First-principles data

WNi6Sb [P21/m] was studied in DFT-r2SCAN, where its shear elastic modulus equals 76 GPa and its modulus of elasticity in tension equals 204 GPa.
Within r2SCAN+rVV10, Sr5Bi3 [P63/mcm] (remark: the magnetic order is undecided) is found to have a maximum local moment m_max of 0.06 Bohr magnetons, a magnetization of 0.04 T and a modulus of the electron spin polarization P(E_F) of 27 %.
O3-NaRhO2 was studied in DFT-HSE06, where its formation energy from the elements equals -1.30 eV atom⁻¹.
Within r2SCAN+rVV10, Na3Al13Te20(11-20) surface [R3, No. 146] is found to have an E_surf of 0.31 J/m2.
Ti3N4 [Cmmm, No. 65] was studied in DFT-r2SCAN, where its bulk modulus B_0 equals 228 GPa. Measurements on Ti3N4 (I-43d) find a bulk modulus of 290 GPa (X-ray P-V equation of state in a diamond anvil cell).
Pt5Al2 [Ibam, No. 72] was studied in DFT-r2SCAN, where its density ρ equals 16.26 g/cm3, its energy relative to competing phases equals 95 meV per atom, its cohesive energy E_c equals 5.80 eV atom⁻¹ and its DOS(E_F) equals 0.44 per eV per atom.
Within DFT-r2SCAN, BaIrIn6 [P4/mmm, No. 123] is found to have a bulk modulus B_0 of 61 GPa.
The (0001) surface of Pd2Ta5Mo2N6 [P3m1] was studied in DFT-r2SCAN (remark: on the second side of (0001), with the saddle 0.08 eV below the gas), where its dissociative adsorption barrier of gas-phase H2 (r2SCAN) equals 0 eV.
Li2Mg2Hg3Al2S9 [P1, No. 1] was studied in r2SCAN+rVV10, where its bulk modulus B_0 equals 54 GPa.
Within r2SCAN+rVV10, AlPH4Cl4 [Pnma, No. 62] is found to have a calculated bandgap energy of 5.84 eV.
WMo2Al8(10-1) surface [C2/m, No. 12] was studied in DFT-r2SCAN, where its E_surf equals 2.07 J/m2.
Within r2SCAN+rVV10, KNa5(C2O4)3(13-1) surface [P-1, No. 2] is found to have an E_surf of 0.35 J/m2.
Within a learned potential, on a structure that the potential relaxed and DFT didn't, ZrAl2 [Cmmm, No. 65] is found to have a MLIP-relaxed volume (no DFT relaxation) of 17.81 Å³ per atom, an E_f (MLIP energy and geometry, not DFT-relaxed) of -0.541 eV atom⁻¹ and a MLIP energy above competing phases (MLIP-relaxed structure, no DFT relaxation) of 24 meV per atom. When ZrAl2 (C14 Laves, MgZn2 type (hP12), P63/mmc) is measured, the formation enthalpy is -168.9 kJ/mol (298 K, solution calorimetry in liquid Al).
Within DFT-r2SCAN, CaGe4 [P-3m1, No. 164] is found to have a density ρ of 4.67 g/cm3, a cohesive energy E_c of 3.80 eV atom⁻¹ and a DOS(E_F) of 0.071 per eV per atom.
GaZr4Sn3Te2Se2 [Pm, No. 6] was studied in DFT-r2SCAN, where its density ρ equals 7.27 g/cm3, its energy relative to competing phases equals 193 meV per atom, its cohesive energy E_c equals 4.47 eV atom⁻¹ and its DOS(E_F) equals 0.30 per eV per atom.
Within DFT-r2SCAN, NdBN2 [R-3c] is found to have an atomic volume of 12.3 Å³ per atom.